LuCuGa (P6<sub>3</sub>/mmc, No. 194) by HSE06 (remark: without LO-TO splitting) => top optical phonon 213 cm⁻¹
Cs<sub>5</sub>AuO<sub>2</sub>Se (P4/mmm, No. 123) by LDA => volume 34.1 Å³ per atom
Sc<sub>4</sub>Al<sub>3</sub>N<sub>7</sub> (R3m, No. 160) by HISS => calculated band gap 1.93 eV
MgHf<sub>2</sub> (C2/m, No. 12) by r2SCAN => volume 22.5 Å³ per atom
TlGaSSe (R3m, No. 160) by r²SCAN+D3(BJ) => lowest optical phonon at the zone centre (negative if imaginary) 19.46 cm⁻¹
Mg3PBr3 (Pm-3m) by HSE06 => calculated smallest direct gap 2.403 eV, hole mass (harmonic mean over directions) 0.540 m_e, shear modulus (Hill average) 33.83 GPa, Young's modulus (Hill average) 83.06 GPa, elastic constant C11 97.40 GPa, elastic constant C12 27.54 GPa
Ca<sub>3</sub>Si<sub>5</sub> (P-62m, No. 189) by PBEsol => energy of formation -0.43 eV per atom
HgPbSe<sub>2</sub> (P-4m2, No. 115), +3% biaxial strain in the (110) plane, other dimensions held by M11 => calculated smallest direct gap 5.095 eV
MgZn<sub>6</sub>In (P-6m2, No. 187) by r2SCAN => volume 16.5 Å³ per atom
3R-WS<sub>2</sub> (R3m, No. 160), +2.4% uniaxial strain along [1-100] by HSE06+D3(BJ) => calculated band gap 1.48 eV [experiment: unstrained WS2 (3R, R3m): optical gap 2.07 eV]
SrLa<sub>3</sub>Zn<sub>2</sub> (P4/mmm, No. 123) by r2SCAN (remark: doubtful) => Drude plasma energy (along c) 2.133 eV
Ag<sub>2</sub>HgGeSSe<sub>3</sub> (Cm, No. 8) by TM (remark: doubtful: it includes the strain energy of another functional's geometry) => energy of formation -0.13 eV per atom
Nb<sub>2</sub>RuCu (Fm-3m, No. 225) by LDA => lowest optical phonon at the zone centre (negative if imaginary) 47.29 cm⁻¹
Ge<sub>2</sub>NiF<sub>6</sub> (P-3, No. 147) by HSEsol => net moment 0.22 μB per atom
Co<sub>5</sub>Si (P2/m, No. 10) by PBEsol+SOC => density of states within about 0.4 eV of the Fermi level 1.337 states/eV per atom, largest spin moment on one atom 1.338 μB, largest orbital moment on one atom, in size 0.060 μB
Ba<sub>2</sub>MgInZn<sub>2</sub>Ga<sub>4</sub> (C222, No. 21), -1.5% biaxial strain in the (001) plane by r²SCAN+rVV10+SOC => energy relative to the unstrained cell 3.579 meV/atom, mean in-plane stress, positive in tension -1.686 GPa
CsLaPbF6 (P3) by r²SCAN+rVV10 => volume 16.8 Å³ per atom
In2AlNAs2 (P3m1) by MS0 => volume 21.9 Å³ per atom
MgIn2GeN4 (I-42m) by PBEsol => mean electron mass 0.11 electron masses
MgZn<sub>2</sub>HgTe<sub>4</sub> (Pm, No. 6) by r2SCAN => hole mass (harmonic mean over directions) 0.217 m_e
K4ZnNiSe4 (C2/m) by SevenNet-l3i5 (machine-learned potential) => elastic Debye temperature 201.7 K
SrMg<sub>3</sub>SnN<sub>4</sub> (Cm, No. 8), +2.25% biaxial strain in the (001) plane by HSE06 (remark: without LO-TO splitting) => top optical phonon 728 cm⁻¹
β-NaFeO2-type MgSiN<sub>2</sub> by HSE06 => calculated smallest direct gap 5.982 eV [experiment: MgSiN2 (Pna21): smallest direct gap 6.35 eV (film, optical transmittance)]
In<sub>5</sub>GaP<sub>6</sub> (C222, No. 21) by r2SCAN => hole mass (harmonic mean over directions) 0.180 m_e